* CrMgSi4O10 in No. 130: SevenNet-0 (machine-learned potential) volume 13 Å³ per atom
* SnC2N4 in No. 224: r2SCAN+rVV10 volume 28 Å³ per atom
* Ag5ZrMg4 in No. 123: DFT-PBEsol volume 18 Å³ per atom
* C14H10Br2 in No. 14, pressure: 1.5 GPa: r2SCAN+D3(BJ) volume 10 Å³ per atom [expt.: C14H10Br2 (P21/c) at ambient pressure: volume = 11.83 Å³/atom (293 K, diffraction)]
* Au3Sr4Sb in No. 139, -2% (001) biaxial strain: HSE12s+SOC volume 29 Å³ per atom
* GeSi2O6 in No. 21: DFT-PBEsol volume 15 Å³ per atom
* ordered In0.5Ga0.25Al0.25P in No. 160: DFT-r2SCAN volume 23 Å³ per atom
* Ga2Cd3Sr in No. 191: AM05 volume 23 Å³ per atom
* NbW6Al in P4/mmm, +2.4% biaxial strain in the (001) plane: DFT-PBEsol volume 16 Å³ per atom
* MnReV6 in No. 65: PET-OMat-S (machine-learned potential) volume 13 Å³ per atom
* Ni2Pt5Co2Mn in No. 10: DFT-PBEsol volume 13 Å³ per atom
* cubic antiperovskite SnBa3O, +1.2% (110) biaxial strain: DFT-r2SCAN volume 33 Å³ per atom [expt.: unstrained SnBa3O (Pm-3m): volume = 32.34 Å³/atom (diffraction)]
* CrRb3H6 in No. 225: MACE-MPA-0 (machine-learned potential) volume 18 Å³ per atom
* Al4Cu3Ru in No. 123: MACE-MPA-0 (machine-learned potential) volume 13 Å³ per atom
* ordered MgGeP1.5As0.5 in No. 6, P1 configuration, 58% heteroatomic pairs: PET-MAD-S 1.6 (machine-learned potential) volume 23 Å³ per atom
* LiNa2SbTe4 in No. 82: DFT-r2SCAN (remark: doubtful: it relaxed to a cell whose proportions differ from the given one's by over 8%) volume 35 Å³ per atom